Simulation summary

Formula	Symmetry	System	Method	Remark	top zone-centre optical mode [cm⁻¹]	experimental value
GeSi2O6	C2, #5	[001] axis strained by +2%, remaining dimensions unchanged	PET-OMAD-S (machine-learned potential)	without LO-TO splitting	1092	-
Co2Ag3Cu	P2/m, #10	-	PET-OMat-S (machine-learned potential)	without LO-TO splitting	211	-
BN	F-43m	-	non-SCC DFTB (tight binding)	without LO-TO splitting	871	highest zone-centre phonon = 1056 cm⁻¹ (zinc blende (cubic), Raman scattering)
Cs4GaVCl12	R-3m	-	SevenNet-0 (machine-learned potential)	without LO-TO splitting	336	-
B1 lanthanum monoarsenide	-	+1.5% (001) biaxial strain	GGA-PBE	without LO-TO splitting	130	-
rhombohedral aluminium carbide	-	-	GGA-PBEsol	without LO-TO splitting	858	highest zone-centre phonon = 864.4 cm⁻¹ (powder, Raman)
KFe2Hg9	P6/mmm, #191	-	MACE-MPA-0 (machine-learned potential)	without LO-TO splitting	188	-
SnMoTe4	-	ultrathin sheet	GGA-PBE	without LO-TO splitting	223	-
chalcopyrite copper gallium selenide	-	under 4 GPa	GGA-PBE	without LO-TO splitting	247	CuGaSe2 (I-42d) at ambient pressure: highest zone-centre phonon = 257 cm⁻¹ (polarised infrared reflectivity)
Ti2SnSiO8	Pmmm, #47	-	SevenNet-0 (machine-learned potential)	without LO-TO splitting	814	-
Sr2HfPbO6	I4/m, #87	-	MACE-MPA-0 (machine-learned potential)	without LO-TO splitting	724	-
cubic BaZrO3	Pm-3m	-	GGA-PBEsol	without LO-TO splitting	489	highest zone-centre phonon = 516 cm⁻¹ (cubic perovskite, single crystal, infrared reflectivity with Kramers-Kronig analysis)
NbIrAl2	I-4m2, #119	-	PET-OMat-S (machine-learned potential)	without LO-TO splitting	343	-
Hg3STe2	P3m1	-	PET-OMAD-S (machine-learned potential)	without LO-TO splitting	239	-
Ag3Zn3Sn2	Pm, #6	-	MACE-MPA-0 (machine-learned potential)	without LO-TO splitting	147	-
NbAs	I41md	-	rev-vdW-DF2	without LO-TO splitting	262	highest zone-centre phonon = 268.2 cm⁻¹ (non-centrosymmetric body-centred tetragonal (NbAs type), single crystal, 300 K, polarized micro-Raman)
PbSi2C3	Imm2, #44	-	GGA-PBE	without LO-TO splitting	824	-
Sc4N3F3	C2, #5	-	SevenNet-0 (machine-learned potential)	without LO-TO splitting	641	-
CuAl5Se8	F-43m, #216	-	SevenNet-l3i5 (machine-learned potential)	without LO-TO splitting	364	-
CrB-type calcium monosilicide	-	-	GGA-PBE	without LO-TO splitting	369	CaSi (Cmcm): highest zone-centre phonon = 355.9 cm⁻¹ (film, micro-Raman at room temperature)
HfSiO4 (hafnium orthosilicate)	F-43m, #216	-	RPBE	without LO-TO splitting	1039	HfSiO4 (I41/amd): highest zone-centre phonon = 1018 cm⁻¹ (Raman spectroscopy)
MgAgZn2	Fm-3m, #225	under 8 GPa	PET-MAD-S 1.6 (machine-learned potential)	without LO-TO splitting	291	-
GaP (gallium(III) phosphide)	R-3m, #166	-1% (11-20) biaxial strain	GGA-PBEsol	without LO-TO splitting	469	unstrained GaP (zinc blende, F-43m): highest zone-centre phonon = 367 cm⁻¹ (Raman spectroscopy)
Na2LaBiSb	P4/nmm, #129	-	PET-OMat-S (machine-learned potential)	without LO-TO splitting	279	-
InScAl2N4	P3m1	-	GGA-PBE	without LO-TO splitting	736	-
MgZnGe2O6	R3	-	r2SCAN+rVV10	without LO-TO splitting	716	-
NbTaAl6	Cmmm, #65	-	MACE-MPA-0 (machine-learned potential)	without LO-TO splitting	376	-
SnSi4C5	R3m, #160	under 9 GPa	GGA-PBE	without LO-TO splitting	954	-
Pt4GeSi	Pmc21	-	SevenNet-l3i5 (machine-learned potential)	without LO-TO splitting	383	-
Ni2OSe	R-3m, #166	-	SevenNet-l3i5 (machine-learned potential)	without LO-TO splitting	331	-
rock-salt strontium monotelluride	Fm-3m, #225	+1.6% (001) biaxial strain	GGA-PBEsol	without LO-TO splitting	129	-
WO3	Pm-3m	-	r²SCAN	without LO-TO splitting	566	-